Computed values

Calculations on PbSe2Sr (P4/mmm) with PBEsol (remark: doubtful) yield a mean electronic relative permittivity of 12.46 and a long-wavelength refractive index (mean over directions) of 3.530.
Calculations on Mg2Pb3S3Se2 (R-3m) with r2SCAN+SOC yield a formation energy of -0.91 eV per atom.
With MACE-MPA-0 (machine-learned potential), we obtain for H6IrLa (R-3m) a lowest optical phonon at the zone centre (negative if imaginary) of 60.10 cm⁻¹.
Calculations on ordered CdS0.5Se0.5 (R3m) ((0001) in-plane biaxial strain of -1.5%) with Stillinger-Weber (force field) yield an energy relative to the unstrained cell of 4.733 meV/atom and a mean in-plane stress, positive in tension of -1.967 GPa.
Calculations on PbSe2 (I4/mcm) (-1.5% uniaxial strain along [100]) with optB88-vdW (remark: without LO-TO splitting) yield a highest zone-center phonon frequency of 246 cm⁻¹.
Calculations on AgAlIn4Se8 (P-42m) with PBEsol yield an elastic constant C33 of 36.82 GPa, an elastic constant C44 of 18.40 GPa, a Poisson's ratio (Hill average) of 0.283, a longitudinal speed of sound in a polycrystal of 3.064 km/s, a transverse speed of sound in a polycrystal of 1.686 km/s and an elastic Debye temperature of 185.9 K.
With PBEsol, we obtain for As4BeGe2Zn (I-4) ([110] axis strained uniaxially by -0.5%) (remark: without LO-TO splitting) a highest zone-center phonon frequency of 520 cm⁻¹.
Calculations on ordered CuIn0.5Al0.5Se2 (I-4) with HSE06 yield a computed band gap of 1.46 eV.
With r2SCAN-L, we obtain for 2H-SiC (P63mc) (+2.4% biaxial strain in the (11-20) plane) an energy relative to the unstrained cell of 19.64 meV/atom and a mean in-plane stress, positive in tension of 12.51 GPa.
Calculations on HfMoTi2S8 (P3m1) with rVV10 yield a formation energy of -1.29 eV per atom.
Calculations on Ca2AgGa (Fm-3m) with rev-vdW-DF2 yield a formation energy of -0.41 eV per atom.
Calculations on ordered Ga0.25In0.75Sb0.75As0.25 (Pmm2) with optB88-vdW yield a shear modulus (Hill average) of 19.87 GPa, a Young's modulus (Hill average) of 51.09 GPa, a Poisson's ratio (Hill average) of 0.286, a Vickers hardness (empirical estimate) of 3.000 GPa, a longitudinal speed of sound in a polycrystal of 3.538 km/s and a transverse speed of sound in a polycrystal of 1.938 km/s.
Calculations on post-perovskite MgGeO3 (Cmcm) with r2SCAN+D3(BJ) yield a computed smallest direct gap of 3.728 eV. Experiment gives MgGeO3 (Pbca) an optical gap of 5.68 eV (polycrystal, 295 K, diffuse reflectance).
With r2SCAN, we obtain for Ca2Mg3Pd2 (C2/m) ((001) in-plane biaxial strain of +2%) a volume of 23.3 Å³ per atom.
Calculations on AgTi (P4/mmm) with r2SCAN yield a lowest optical phonon at the zone centre (negative if imaginary) of 161.7 cm⁻¹.
Calculations on PbZn3S3Te (P3m1) with HSE06 yield a computed band gap of 0.98 eV.
Calculations on Ba2La2O5 (C2/m) with DD-r2SCANH yield a computed band gap of 5.04 eV.
Calculations on MgZnZr2Bi2 (Imma) with PET-OMAD-S (machine-learned potential) yield a volume of 23.2 Å³ per atom.
Calculations on F6GeKLi (P312) with PET-MAD-S 1.6 (machine-learned potential) (remark: without LO-TO splitting) yield a highest zone-center phonon frequency of 606 cm⁻¹.
Calculations on Zn6Zr (Fm-3m) with rSCAN (remark: doubtful) yield a density of states within about 0.2 eV of the Fermi level of 0.736 states/eV per atom.
Calculations on B2Co2MnNi (Fmm2) (+2.25% shear, axes [001] and [100]) with r2SCAN yield a density of states within about 0.2 eV of the Fermi level of 0.294 states/eV per atom, a spin polarisation near the Fermi level of -26.42 %, a largest spin moment on one atom of 3.176 μB, an energy relative to the unstrained cell of 1.954 meV/atom and a shear stress of 3.083 GPa.
Calculations on Ru3Ti5 (P4/mmm) with WC yield a density of states within about 0.2 eV of the Fermi level of 0.727 states/eV per atom.
With HSE06, we obtain for MgNOSc (P4/mmm) a lattice constant a of 3.112 Å, a lattice constant c of 4.360 Å, a density of 3.905 g/cm³ and a mean distance to the nearest neighbour of 2.180 Å.
With r2SCAN, we obtain for TiIrFeGe (I-4m2) a formation energy of -0.41 eV per atom.